First-principles data

* Sr2OTe (space group No. 129): GW (G0W0@PBEsol) computed smallest valence-to-conduction band gap at the same k-point 3.175 eV, median optical transition energy 6.849 eV
* Al5Pt3 (space group No. 65): OFR2 (remark: doubtful: it includes the strain energy of another functional's geometry) E_f -0.74 eV per atom
* Ag5HF4 (space group No. 166): PET-MAD-S 1.6 (machine-learned potential) cell volume per atom 13.4 Å3/atom
* NiHfSi2 (space group No. 31), lattice parameters set to NiPtSi2 values: SCAN N(E) within ~0.2 eV of E_F 0.287 states/eV per atom
* Ti2Nb3Ta2 (space group No. 166): PET-OMat-S (machine-learned potential) compression modulus 147 GPa
* NOCl (space group No. 62): evGW0@r²SCAN computed energy gap 3.58 eV
* SnAl4Co5 (space group No. 123): PBEsol lowest zone-centre optic mode frequency (negative when imaginary) 79.11 cm-1
* Al3N2As (space group Cmc21), +2.25% biaxial strain in the (001) plane, other dimensions held: r2SCAN conduction-band effective mass 0.34 m_0
* AlInZn3Se6 (space group No. 146), +3% (0001) biaxial strain: MACE-MPA-0 (machine-learned potential) strain energy E_s 12.21 meV atom⁻¹, ⟨σ_∥⟩ (tension positive) 2.380 GPa
* Cu5AgMo2Ti2 (space group No. 99): r2SCAN cell volume per atom 14.1 Å3/atom
* InKSe2 (space group No. 122): MS2 m_h* (harmonic average over directions) 0.708 m_0
* cyclohexasulfur (S), at 2 GPa: HSE06+D3 cell volume per atom 21.7 Å3/atom; vs observed: S (R-3) at ambient pressure: volume 23.56 Å³/atom (183 K, diffraction)